[r²SCAN] tetragonal Lu-Sc-In compound Lu2ScIn (P4/mmm, No. 123): E_f = -0.31 eV per atom
[r²SCAN] tetragonal Ni-Pd-Cd-Zn compound Ni2PdCd2Zn (P4/mmm, No. 123): E_f = -0.20 eV per atom
[HSE06] rhombohedral potassium beryllium phosphide K4BeP2 (R-3m, No. 166): E_f = -0.43 eV per atom
[r²SCAN] tetragonal thallium(III) arsenate (I-4, No. 82): E_f = -1.03 eV per atom
[r²SCAN] monoclinic rhenium(V) oxide (P2/m, No. 10), ISPIN = 1: E_f = -1.64 eV per atom
[r²SCAN] DyScCuAg3 (P4mm): E_f = -0.26 eV per atom
[rev-vdW-DF2] HgSbF3 (R3m): E_f = -1.81 eV per atom
[r²SCAN] hemimorphite (Zn4Si2O7(OH)2·H2O): E_f = -1.88 eV per atom [experimental value: formation enthalpy -3865 kJ/mol for Zn4Si2H4O10 (298.15 K, melt solution calorimetry)]